covellite CuS (space group P63/mmc) / PET-OMat (a learned potential that was trained on PBE), at its own relaxed structure and not DFT's / average volume per atom 17 A^3/atom [measured: volume = 17.01 Å³/atom (diffraction)]
C15 Mo2Zr / PET-OMAD, Reuss's bound at 300 K, on a structure that the potential relaxed and DFT didn't / K_0 177 GPa [measured: bulk modulus = 200.4 GPa (longitudinal and transverse sound velocities)]
alpha-CdO4S / BLYP / cell length a 6.602 Å / lattice constant b 4.955 Å / lattice parameter c 4.983 Å [measured: a = 6.558, b = 4.698, c = 4.719 Å (diffraction, on the paper's own axes)]
Ag2KS3Sb (space group P-1), on the r2SCAN structure / HSE06 / computed band gap 2.6 eV
rock-salt AgF (space group Fm-3m) / rVV10 / average volume per atom 15 A^3/atom [measured: volume = 14.89 Å³/atom (diffraction)]
alpha-NbO2 / revPBE / average volume per atom 12 A^3/atom [measured: volume = 11.72 Å³/atom (diffraction)]
rock-salt BaO (space group Fm-3m), on the r2SCAN structure / r²SCAN with spin-orbit coupling, by independent particles and with the shift to HSE06's gap, where absorption reaches 1 per μm / computed optical band gap energy 3.51 eV [measured: band gap = 4.0 eV (rocksalt)]
tetragonal GeO2 / rev-vdW-DF2 / orientation-averaged shear modulus G 127 GPa / tensile modulus (isotropic) 318 GPa / isotropic transverse contraction ratio 0.257 / second-order elastic constant C11 275 GPa / second-order elastic constant C12 167 GPa / second-order elastic constant C13 157 GPa [measured: shear modulus = 150 GPa (tetragonal), Young's modulus = 378 GPa (tetragonal), Poisson's ratio = 0.256 (rutile, 293 K, Hill average of single-crystal elastic constants, ultrasonic pulse), C11 = 337.2 GPa (rutile structure, 298 K), C12 = 188.2 GPa (rutile structure, 298 K), C13 = 187.4 GPa (rutile structure, 298 K)]
beta-K2SO4-type O4SeTl2 / HSE06+D3 (remark: D3 may have made this false) / computed minimum direct band gap 4.94 eV
BaCuFS (space group P4/nmm) / PBE0 / computed minimum direct band gap 3.54 eV [measured: band gap = 3.2 eV (optical measurement)]
Y2C electride (space group R-3m) / revPBE / cell length a 3.632 Å / lattice parameter c 18.517 Å [measured: a = 3.616, c = 17.965 Å]
full-Heusler GaMn2V / LDA / spin magnetic moment μ_S on the manganese atom 1.13 μB / spin magnetic moment μ_S on the vanadium atom 0.45 μB [measured: ordered moment = -1.28 μB (for Mn, 295 K, neutron diffraction at room temperature), ordered moment = 0.7 μB (for V, with roughly 8% anti-site disorder, at 6 K, by neutron diffraction)]
CsSbSe2 (space group P21/c), on the r2SCAN+rVV10 structure / G₀W₀@r²SCAN / computed band gap 2.4 eV
AlC3Ta4 (space group P63/mmc) / LDA (remark: the same as without the splitting, since it is a metal in LDA) / frequency of the highest optical mode at Γ with LO–TO splitting 703 cm^-1
γ′-Fe4N (space group Pm-3m) / RPBE / spin magnetic moment μ_S on the iron atom 3.01 μB [measured: ordered moment = 2.98 μB (γ' antiperovskite, for Fe, corner site Fe I)]
BaO8SeV2 (space group Pnma) / r²SCAN+rVV10 / cell length a 13.845 Å / lattice constant b 5.355 Å / lattice parameter c 8.909 Å [measured: a = 13.929, b = 5.379, c = 8.985 Å (296 K, diffraction, on the paper's own axes)]
omeiite (As2Os) (space group Pnnm), on the r2SCAN structure / an optimally tuned hybrid with spin-orbit coupling / computed band gap 0.9 eV [measured: optical gap = 0.9 eV (at 300 K, by optical reflection, on a polycrystal)]
BiPS4 (space group Ibca) / r²SCAN / average volume per atom 25 A^3/atom [measured: volume = 24.13 Å³/atom (diffraction)]
rhombohedral Sb2Te3 (space group R-3m) / HSE06 / ε(0) 145 [measured: static permittivity = 168 (in the basal plane)]
B2U (space group P6/mmm) / LDA / spin magnetic moment μ_S on the uranium atom 0.00 μB
ZrSi2 (space group Cmcm) / r²SCAN / K_0 131 GPa
rock-salt AgBr (space group Fm-3m) / revPBE (remark: without LO-TO splitting) / ω_max(Γ) 52 cm^-1 [measured: highest zone-centre phonon = 79 cm⁻¹ (290 K, far-infrared reflection)]
AlB2-type B2Mg / optB86b-vdW (remark: without LO-TO splitting) / ω_max(Γ) 682 cm^-1
DyCuGe (space group P63mc) / r²SCAN+rVV10 / speed of sound for longitudinal waves 4.48 km/s / transverse sound velocity 2.61 km/s / T_D 322 K
rock-salt PbTe (space group Fm-3m) / AM05 / K_0 42 GPa [measured: bulk modulus = 39.8 GPa]
hcp Tm / PBE+D3 / cell length a 3.513 Å / lattice parameter c 5.452 Å [measured: a = 3.54 Å (hexagonal)]
wurtz-stannite AgCd2GaS4 / revPBE / average volume per atom 25 A^3/atom [measured: volume = 23.30 Å³/atom (293 K, diffraction)]
langasite-type Ca3Ga3O14Si2Ta / revPBE+D3 / ΔE_f -2.6 eV atom⁻¹
K2O3Si (space group P21/c) / optB88-vdW / cell length a 6.270 Å / lattice constant b 12.754 Å / lattice parameter c 15.747 Å / interaxial angle β 107.49 degrees
spinel ZnGa2O4 (space group Fd-3m) / r²SCAN+D3 (remark: without LO-TO splitting) / ω_max(Γ) 717 cm^-1 [measured: highest zone-centre phonon = 714 cm⁻¹ (Raman)]
Cr2O4Zn (space group Fd-3m) / r²SCAN+D3 / orientation-averaged shear modulus G 75.5 GPa / tensile modulus (isotropic) 202 GPa / isotropic transverse contraction ratio 0.335 / second-order elastic constant C11 282 GPa / second-order elastic constant C12 165 GPa / second-order elastic constant C13 165 GPa
rhombohedral B4C (space group R-3m) / vdW-DF3-opt2 / K_0 230 GPa [measured: bulk modulus = 255 GPa]